| Compound | Space group | Case | Theory | Remark | Static dielectric constant | experiment |
|---|---|---|---|---|---|---|
| NbLuMg2O6 | R3 | - | r²SCAN | - | 17.1 | - |
| ScLaLiNaTe4 | P2/m | - | GGA-PBEsol | doubtful | 19.7 | - |
| CuSrTeF | P4/nmm | - | GGA-PBEsol | - | 13.6 | - |
| SnCdLi2S4 | I-42m | - | GGA-PBEsol | - | 8.3 | - |
| Mg2Cd3S5 | R-3m | +1% biaxial strain in the (10-10) plane | r²SCAN | - | 24.3 | - |
| AgNa2RbSO | Pmn21 | - | r²SCAN | - | 8.1 | - |
| AlSc3GaN5 | P1 | - | GGA-PBEsol | - | 12.0 | - |
| KHg2InSe4 | I222 | - | r2SCAN+D3(BJ)-ATM | - | 9.5 | - |
| Al5P3Sb2 | R3m | - | r2SCAN+D3(BJ) | doubtful | 10.5 | - |
| Hg2LiBSe4 | I-4 | -3% biaxial strain in the (001) plane | r²SCAN | doubtful | 15.6 | - |
| CaSiTeO6 | P-6c2 | - | r²SCAN | - | 8.7 | - |
| lutetium oxysulfide | P-3m1 | - | GGA-PBEsol | - | 13.9 | - |
| Al3In2PAs4 | I-4m2 | at 2 GPa | GGA-PBEsol | doubtful | 12.9 | - |
| ordered Mg0.4Cd0.6Se | I-4m2 | +1% biaxial strain in the (001) plane | r²SCAN | - | 8.5 | - |
| SiGeO4 | P1 | +0.5% biaxial strain in the (100) plane | GGA-PBEsol | - | 5.5 | - |
| ordered AlAs0.4Sb0.6 | I-4m2 | - | GGA-PBEsol | doubtful | 12.9 | - |
| Bi2SrLi4 | R-3m | - | GGA-PBEsol | doubtful | 19.2 | - |
| ZnCdMg2Te4 | P-42m | - | r2SCAN+D3(BJ)-ATM | - | 8.7 | - |
| 15R-zinc sulfide | - | -4.5% uniaxial strain along [1-100] | GGA-PBEsol | - | 8.8 | unstrained ZnS (F-43m): static permittivity = 8.9 (300 K, oscillator fit to infrared reflectivity) |
| ScLuSe2O6F2 | Pm | - | GGA-PBEsol | - | 10.2 | - |
| ilmenite-type zinc metatitanate | R-3 | +2.25% uniaxial strain along [0001] | r2SCAN+D3(BJ)-ATM | - | 24.5 | unstrained ZnTiO3 (R-3): static permittivity = 21 (ceramic, at microwave frequency) |
| ordered MgS0.6Se0.4 | Cm | +2.4% biaxial strain in the (001) plane | r²SCAN | - | 6.6 | - |
| ordered Sn0.75Ge0.25S2 | P1 | - | GGA-PBEsol | - | 10.3 | - |
| TiK2H6 | P-62m | - | r²SCAN | - | 8.9 | - |